DFT results

Compound	Space group	System	Functional	Remark	Result	observed
tetragonal Ba2Sb	I4/mmm, tetragonal	-	TM	doubtful	electronic DOS in a window of about ±0.4 eV centered on the Fermi energy 0.628 states/eV per atom	-
ZrMoSi4C6	Pmm2	-	HSE06	-	electronic DOS in a window of about ±0.4 eV centered on the Fermi energy 0.129 states/eV per atom	-
GaB2N2P	P3m1	on the lattice of AlB2N2P	r²SCAN+D3(BJ)	doubtful	electronic DOS in a window of about ±0.4 eV centered on the Fermi energy 0.095 states/eV per atom	-
tetragonal Au	I4/mmm, tetragonal	-	PBEsol	-	electronic DOS in a window of about ±0.4 eV centered on the Fermi energy 0.282 states/eV per atom; direction-averaged Drude plasma frequency 9.108 eV; ab-plane unscreened plasma frequency 9.010 eV; c-axis Drude plasma frequency 9.300 eV; ρ × λ (directional average) 8.222 10⁻¹⁶ Ω m²; in-plane ρ0 × λ (⊥ c) 8.505 10⁻¹⁶ Ω m²	Au (Fm-3m): plasma energy 8.9 eV (Drude fit with constant interband permittivity), plasma energy 8.7 eV, plasma energy 9.03 eV (by Drude fit to optical constants)
Cs2CoCl4F2	I4/mmm	-	WC	-	electronic DOS in a window of about ±0.4 eV centered on the Fermi energy 0.627 states/eV per atom; spin polarization near the Fermi level -64.55 %; largest single-site spin moment (m_max) 0.830 μB	-
eta-Mn3N2	-	-	LDA	-	electronic DOS in a window of about ±0.4 eV centered on the Fermi energy 0.457 states/eV per atom; largest single-site spin moment (m_max) 3.508 μB	ordered moment 3.4 μB (for Mn, 11 K, neutron powder diffraction)
tetragonal V4MoNb	I-4m2, tetragonal	-	r2SCAN	-	electronic DOS in a window of about ±0.4 eV centered on the Fermi energy 0.772 states/eV per atom; highest phonon frequency at q = 0 for the cell used in the calculation 406.1 1/cm; mixing enthalpy with respect to Fd-3m NbV2 and Fd-3m MoV2 -32.91 meV/atom	-
trigonal Ti2CN	P3m1, trigonal	-	HISS	-	electronic DOS in a window of about ±0.4 eV centered on the Fermi energy 0.217 states/eV per atom	-
triclinic SnGaCa2Ba2	P-1, triclinic	-	r²SCAN-L	-	electronic DOS in a window of about ±0.4 eV centered on the Fermi energy 0.782 states/eV per atom	-
tetragonal NiCo3Si2	P-4m2, tetragonal	-	PBEsol	-	electronic DOS in a window of about ±0.4 eV centered on the Fermi energy 1.116 states/eV per atom; highest phonon frequency at q = 0 for the cell used in the calculation 431.4 1/cm	-
tetragonal Ni2Pt2GeSi	P4mm, tetragonal	-	r2SCAN	-	electronic DOS in a window of about ±0.4 eV centered on the Fermi energy 0.180 states/eV per atom	-
tetragonal RuNb2Ta2	I4/mmm, tetragonal	-	vdW-DF-C09	-	electronic DOS in a window of about ±0.4 eV centered on the Fermi energy 0.642 states/eV per atom	-
Zr2HfNbSe8	C2/m	+2% biaxial strain in the (100) plane, other dimensions held	rVV10	-	electronic DOS in a window of about ±0.4 eV centered on the Fermi energy 0.394 states/eV per atom; energy relative to the unstrained structure 6.159 meV/atom; avg. in-plane stress (+ = tension) 1.853 GPa	-
orthorhombic CuY2Mg	Cmmm, orthorhombic	-	r²SCAN+rVV10	-	electronic DOS in a window of about ±0.4 eV centered on the Fermi energy 0.776 states/eV per atom	-
orthorhombic PtPdMg2Sr2Si4	C222, orthorhombic	-	TM	-	electronic DOS in a window of about ±0.4 eV centered on the Fermi energy 0.349 states/eV per atom; mixing enthalpy with respect to I-4m2 SrMgPdSi2 and I-4m2 SrMgPtSi2 -1.032 meV/atom	-
tetragonal CoIr5	P4/mmm, tetragonal	-	PBEsol	-	electronic DOS in a window of about ±0.4 eV centered on the Fermi energy 1.044 states/eV per atom; G_VRH 226.6 GPa; polycrystalline Young's modulus (Hill) 560.7 GPa; c11 696.0 GPa; c12 151.4 GPa; c13 238.3 GPa	-
orthorhombic Ag2Nb3	Fmmm, orthorhombic	-	PBEsol	doubtful: it relaxed to a cell whose proportions differ from the given one's by over 8%	electronic DOS in a window of about ±0.4 eV centered on the Fermi energy 0.638 states/eV per atom; highest phonon frequency at q = 0 for the cell used in the calculation 248.1 1/cm	-
Pd8B3C	P422	-	r2SCAN	-	electronic DOS in a window of about ±0.4 eV centered on the Fermi energy 0.370 states/eV per atom	-
orthorhombic Al4GaZn3Fe4	Imm2, orthorhombic	-	EV93	-	electronic DOS in a window of about ±0.4 eV centered on the Fermi energy 0.822 states/eV per atom	-
monoclinic HfY2N3	C2/m, monoclinic	-	r2SCAN	-	electronic DOS in a window of about ±0.4 eV centered on the Fermi energy 0.177 states/eV per atom	-
hexagonal Nb2ZrHf3N6	P-6m2, hexagonal	-	LDA	-	electronic DOS in a window of about ±0.4 eV centered on the Fermi energy 0.342 states/eV per atom	-
orthorhombic Mo2WTaSi8	Pmmm, orthorhombic	-	r²SCAN+SOC	-	electronic DOS in a window of about ±0.4 eV centered on the Fermi energy 0.201 states/eV per atom	-
monoclinic Sn3Ge2Si7	Cm, monoclinic	-	r²SCAN+rVV10	-	electronic DOS in a window of about ±0.4 eV centered on the Fermi energy 0.075 states/eV per atom	-
orthorhombic Pd2Ni4Mg3Sb3	Imm2, orthorhombic	-	GAM	-	electronic DOS in a window of about ±0.4 eV centered on the Fermi energy 0.435 states/eV per atom; mixing enthalpy with respect to Fm-3m MgPd2Sb and Fm-3m MgNi2Sb 30.96 meV/atom	-
monoclinic WZr3SSe7	Pm, monoclinic	on the lattice of Mo3WSSe7	mTASK	-	electronic DOS in a window of about ±0.4 eV centered on the Fermi energy 0.278 states/eV per atom	-
Co4Hf3Ga	Im-3m	-	HSE12	-	electronic DOS in a window of about ±0.4 eV centered on the Fermi energy 0.355 states/eV per atom; spin polarization near the Fermi level 41.78 %; largest single-site spin moment (m_max) 1.615 μB; mixing enthalpy with respect to Pm-3m CoGa and Pm-3m CoHf -4.696 meV/atom	-
monoclinic ScYCa4S6	C2/m, monoclinic	on the lattice of Ca4YScSe6	PBEsol	-	electronic DOS in a window of about ±0.4 eV centered on the Fermi energy 0.397 states/eV per atom	-
rhombohedral Al3RhMg2	R-3m, rhombohedral	-	LDA	-	electronic DOS in a window of about ±0.4 eV centered on the Fermi energy 0.346 states/eV per atom	-
orthorhombic W3S8O	Cmmm, orthorhombic	-	r2SCAN	-	electronic DOS in a window of about ±0.4 eV centered on the Fermi energy 0.462 states/eV per atom; highest phonon frequency at q = 0 for the cell used in the calculation 503.4 1/cm	-
orthorhombic GaAgSc	Imm2, orthorhombic	-	HSE06	-	electronic DOS in a window of about ±0.4 eV centered on the Fermi energy 0.347 states/eV per atom; G_VRH 53.12 GPa; polycrystalline Young's modulus (Hill) 133.2 GPa; ν (Hill average) 0.253; polycrystalline longitudinal sound velocity 4.941 km/s; aggregate shear-wave velocity VS 2.841 km/s	-
tetragonal InCu2O4	I41/a, tetragonal	-	r2SCAN	-	electronic DOS in a window of about ±0.4 eV centered on the Fermi energy 0.267 states/eV per atom; spin polarization near the Fermi level 84.87 %; largest single-site spin moment (m_max) 0.332 μB	-
triclinic CrMo4	P-1, triclinic	-	PBEsol	-	electronic DOS in a window of about ±0.4 eV centered on the Fermi energy 0.737 states/eV per atom	-